DFT results

Within HSE06, NiSr₂O₄ (I4/mmm) (FM) is found to have a largest spin moment on one atom of 0.024 μB.
Mn3WO6 (R-3) (-1.5% uniaxial strain along [11-20]) was studied in Hartree-Fock (remark: not the ground state), where its largest spin moment on one atom equals 4.729 μB. Experimentally, unstrained Mn3WO6 (Ni3TeO6-type, R3) has an ordered moment of 4.4 μB (for Mn, 5 K, neutron powder diffraction).
Within LAK, CuOsC₅N₆O (I4mm) is found to have a largest spin moment on one atom of 0.740 μB.
CrFrF₆ (R3̄m) (AFM stacking of FM (0001) layers) was studied in HSE06, where its largest spin moment on one atom equals 1.038 μB.